Simulation summary

1. tetragonal Fe7 Ge1 in P4/mmm, tetragonal: DFT (r2SCAN) largest atomic moment 2.87 μB, magnetisation 2.21 T, size of the spin polarisation at Fermi level 45 %, lead of parallel spins over the best other order 7 meV per magnetic atom
2. cubic Ca1 Ge1 Sr1 in F-43m, cubic: hybrid DFT (HSE06) theoretical band gap 0.91 eV
3. ZrTi2 in P6/mmm: DFT (r2SCAN) volume 19.6 Å³/atom
4. Mg(NH3)2Cl2 in Imma: r²SCAN+rVV10 energy of formation -0.97 eV/atom; vs lab value: Mg(NH3)2Cl2 (Cmmm): formation enthalpy -895.3 kJ/mol (single crystal)
5. orthorhombic Ag1 Cr1 S4 Ti1 in I2<sub>1</sub>2<sub>1</sub>2<sub>1</sub>, orthorhombic: DFT (r2SCAN) shear modulus 26 GPa, Young's modulus 70 GPa
6. orthorhombic Si3 Y2 Zn1 in Imm2, orthorhombic: DFT (r2SCAN) bulk modulus 95 GPa
7. antifluorite dirubidium selenide in Fm-3m, cubic: hybrid DFT (HSE06) theoretical least direct gap 2.98 eV
8. fluorite-type PtAl2 in Fm-3m: DFT (r2SCAN) energy of formation -0.97 eV/atom; vs lab value: formation enthalpy -252 kJ/mol (quoted from the de Boer and Pretorius compilations)
9. orthorhombic Ba2 Mg1 P2 in Cmc2<sub>1</sub>, orthorhombic: derived from diffusion Monte Carlo on cohesion (with LDA's fixed nodes) and from the RPA on formation and cohesion (on r²SCAN's orbitals) shortfall of the RPA's cohesive energy 0.04 eV per atom
10. triclinic P3 Ru1 in P-1, triclinic: DFT (r2SCAN) density 5.26 g/cm³, energy above competing phases -16 meV/atom, cohesive energy 4.72 eV/atom
11. orthorhombic Ca2 Mn3 O9 Y1 in Pnma, orthorhombic: r²SCAN+U shear modulus 84 GPa, Young's modulus 218 GPa
12. monoclinic O5 V1 Y2 in C2/c, monoclinic: hybrid DFT (HSE06) theoretical band gap 2.76 eV